Simulation summary

DFT-LDA run on NaIn2I3 (Immm), -1.5% biaxial strain in the (010) plane finished: average volume per atom = 34.5 A^3/atom
DFT (PBEsol) run on NiAu2In (P4/mmm) finished: average volume per atom = 16.1 A^3/atom
rVV10 run on WVTe4 (Amm2) finished: average volume per atom = 26.7 A^3/atom
PET-OMAD-S (machine-learned potential) run on In3AuAs4 (I-42m) finished: average volume per atom = 27.1 A^3/atom
r2SCAN meta-GGA run on K2Au2Se3S (Amm2) finished: average volume per atom = 27.2 A^3/atom
DFT-LDA run on CaBi (P63/mmc), (0001) plane strained biaxially by -0.8% finished: average volume per atom = 32.0 A^3/atom
DFT (PBEsol) run on MgScMn2Al (I-4m2) finished: average volume per atom = 16.5 A^3/atom
rigid-ion Morse (force field) run on Ca3GeO5 (P-43m) finished: average volume per atom = 14.8 A^3/atom
HSE06 hybrid DFT run on Mg3Hg2Te5 (R3m), at 4 GPa finished: average volume per atom = 31.5 A^3/atom
BEEF-vdW run on HfTiTa4 (F-43m) finished: average volume per atom = 19.7 A^3/atom
r²SCAN+D3(BJ) run on Ta2ZnC (R-3m) finished: average volume per atom = 14.0 A^3/atom
SevenNet-0 (machine-learned potential) run on Y3RuAu2 (P4/mmm) finished: average volume per atom = 22.3 A^3/atom
DFT (PBEsol) run on K2CaZrS4 (P2/m) finished: average volume per atom = 24.0 A^3/atom
WC run on V2Au (C2/m), -2.4% [001] uniaxial strain finished: average volume per atom = 14.4 A^3/atom
EAM (force field) run on W (Pm-3n), (110) plane strained biaxially by +1.2% finished: average volume per atom = 15.5 A^3/atom [experimental value: unstrained W (Pm-3n): volume = 16.42 Å³/atom (diffraction)]
SG4 run on YVN2 (R-3m) finished: average volume per atom = 10.9 A^3/atom
HSE06 hybrid DFT run on HfMnCoGe (F-43m) finished: average volume per atom = 13.2 A^3/atom
mBEEF run on YScCTe (P63mc) finished: average volume per atom = 20.4 A^3/atom
DFT (PBEsol) run on CsAuS (Cmcm) finished: average volume per atom = 32.4 A^3/atom
PET-OMat-S (machine-learned potential) run on CSi4 (I-4m2) finished: average volume per atom = 15.9 A^3/atom
MACE-MPA-0 (machine-learned potential) run on NaSbS (P21/m) finished: average volume per atom = 29.7 A^3/atom
r2SCAN meta-GGA run on In3Al2P3As2 (Imm2), (001) plane strained biaxially by -2% finished: average volume per atom = 24.0 A^3/atom
LAK run on BaSiSe3 (C2/m) finished: average volume per atom = 30.3 A^3/atom
PET-OMAD-S+D3(BJ) (machine-learned potential) run on CdSbBr (P21/m) (remark: doubtful: this method may have relaxed the cell to another structure than the given one) finished: average volume per atom = 28.8 A^3/atom